Within HSE06+D3, Hf2S3Se (Pm) (remark: without LO-TO splitting) is found to have a maximum zone-center phonon frequency (no LO-TO splitting) of 328 cm^-1.
Within rVV10, W₂SeS₂Te (#8) (ε_[001] = +1%, uniaxial) (remark: without LO-TO splitting) is found to have a maximum zone-center phonon frequency (no LO-TO splitting) of 390 cm^-1.
MgNbZnNi (#216) was studied in SevenNet-l3i5 (machine-learned potential) (remark: without LO-TO splitting), where its maximum zone-center phonon frequency (no LO-TO splitting) equals 280 cm^-1.
AlGa4N5 (I4/m) was studied in r2SCAN (remark: without LO-TO splitting), where its maximum zone-center phonon frequency (no LO-TO splitting) equals 627 cm^-1.
LiHfPtIn (F-43m) was studied in PBEsol (remark: without LO-TO splitting), where its maximum zone-center phonon frequency (no LO-TO splitting) equals 378 cm^-1.
Ga₃AlN₂Sb₂ (#156) was studied in PBEsol (remark: doubtful: it relaxed to a cell whose proportions differ from the given one's by over 8%; without LO-TO splitting), where its maximum zone-center phonon frequency (no LO-TO splitting) equals 674 cm^-1.
Within r²SCAN+D3(BJ), AgGaSnO₄ (#82) (remark: without LO-TO splitting) is found to have a maximum zone-center phonon frequency (no LO-TO splitting) of 775 cm^-1.
AlIn₃P₂AsSb (#1) (ε_[010] = +2%, uniaxial) was studied in r2SCAN (remark: without LO-TO splitting), where its maximum zone-center phonon frequency (no LO-TO splitting) equals 401 cm^-1.
Within r2SCAN, Ta₂NbRu₆Pt₃ (#12) (remark: without LO-TO splitting) is found to have a maximum zone-center phonon frequency (no LO-TO splitting) of 236 cm^-1.
MgHgSe2 (I-42d) (+2% uniaxial strain along [001], other dimensions held) was studied in LDA (remark: without LO-TO splitting), where its maximum zone-center phonon frequency (no LO-TO splitting) equals 298 cm^-1.
Within SevenNet-l3i5 (machine-learned potential), Hg₃CdSSe₃ (#160) (remark: without LO-TO splitting) is found to have a maximum zone-center phonon frequency (no LO-TO splitting) of 183 cm^-1.
Within PBEsol, CdMgSTe (Pmm2) (-2.25% biaxial strain in the (100) plane, other dimensions held) (remark: without LO-TO splitting) is found to have a maximum zone-center phonon frequency (no LO-TO splitting) of 357 cm^-1.
MgZn₂SSe₂ (#71) was studied in PET-MAD-S 1.6 (machine-learned potential) (remark: without LO-TO splitting), where its maximum zone-center phonon frequency (no LO-TO splitting) equals 260 cm^-1.
B₃NP₂ (#44) was studied in GFN1-xTB (tight binding) (remark: without LO-TO splitting), where its maximum zone-center phonon frequency (no LO-TO splitting) equals 914 cm^-1.
Within PBEsol+D3(BJ), pirquitasite (Ag₂ZnSnS₄) (#82) (remark: without LO-TO splitting) is found to have a maximum zone-center phonon frequency (no LO-TO splitting) of 348 cm^-1.
Ga₂InAsS₃ (#8) was studied in SevenNet-0 (machine-learned potential) (remark: without LO-TO splitting), where its maximum zone-center phonon frequency (no LO-TO splitting) equals 360 cm^-1.
Within HSE06, CrB₃ (#166) (remark: without LO-TO splitting) is found to have a maximum zone-center phonon frequency (no LO-TO splitting) of 1028 cm^-1.
Within r2SCAN, TeSe3O (P1) (+1% biaxial strain in the (010) plane) (remark: without LO-TO splitting) is found to have a maximum zone-center phonon frequency (no LO-TO splitting) of 694 cm^-1.
Within PBEsol, CoGeSi (#216) (remark: without LO-TO splitting) is found to have a maximum zone-center phonon frequency (no LO-TO splitting) of 297 cm^-1.
Within PBEsol, MoCuAl₄ (#139) (remark: without LO-TO splitting) is found to have a maximum zone-center phonon frequency (no LO-TO splitting) of 414 cm^-1.
OsSbS (#14) was studied in r2SCAN (remark: without LO-TO splitting), where its maximum zone-center phonon frequency (no LO-TO splitting) equals 432 cm^-1.
Within PBEsol, Ti2MoAlN2 (Imm2) (at 8 GPa) (remark: without LO-TO splitting) is found to have a maximum zone-center phonon frequency (no LO-TO splitting) of 704 cm^-1.
Within HSE06+D3, Zr₃SeS₅ (#146) (-1% equibiaxial strain in (0001)) (remark: without LO-TO splitting) is found to have a maximum zone-center phonon frequency (no LO-TO splitting) of 342 cm^-1.
AuSbSe₂ (#166) was studied in PET-OMat-S (machine-learned potential) (remark: without LO-TO splitting), where its maximum zone-center phonon frequency (no LO-TO splitting) equals 144 cm^-1.
Within PBEsol, LiCu₂BiS₄ (#121) (ε_biax = +1.5% in the (001) plane, all other strains zero) (remark: without LO-TO splitting) is found to have a maximum zone-center phonon frequency (no LO-TO splitting) of 380 cm^-1.
Within PBEsol, γ-Sr₂GeSe₄ (remark: without LO-TO splitting) is found to have a maximum zone-center phonon frequency (no LO-TO splitting) of 278 cm^-1.
Ba₂SrNb₂O₈ (#166) (with the lattice vectors of Ba₂SrV₂O₈) was studied in r2SCAN (remark: without LO-TO splitting), where its maximum zone-center phonon frequency (no LO-TO splitting) equals 911 cm^-1.
Within PET-OMat-S (machine-learned potential), BaCo₂C₂ (#139) (remark: without LO-TO splitting) is found to have a maximum zone-center phonon frequency (no LO-TO splitting) of 559 cm^-1.
Hf2ZrAgN (P4/mmm) was studied in HSE06 (remark: without LO-TO splitting), where its maximum zone-center phonon frequency (no LO-TO splitting) equals 589 cm^-1.
Sn₅S₂Te₃ (#8) was studied in vdW-DF2 (remark: doubtful: it relaxed to a cell whose proportions differ from the given one's by over 8%; without LO-TO splitting), where its maximum zone-center phonon frequency (no LO-TO splitting) equals 206 cm^-1.
rutile-type IrO₂ (ε_[100] = -1%, uniaxial) was studied in PET-OMAD-S (machine-learned potential) (remark: without LO-TO splitting), where its maximum zone-center phonon frequency (no LO-TO splitting) equals 772 cm^-1. Measurements on unstrained IrO2 (rutile, P42/mnm) find a highest zone-centre phonon of 752 cm⁻¹ (Raman scattering).
NbIrCoAl (#216) was studied in PET-OMat-S (machine-learned potential) (remark: without LO-TO splitting), where its maximum zone-center phonon frequency (no LO-TO splitting) equals 285 cm^-1.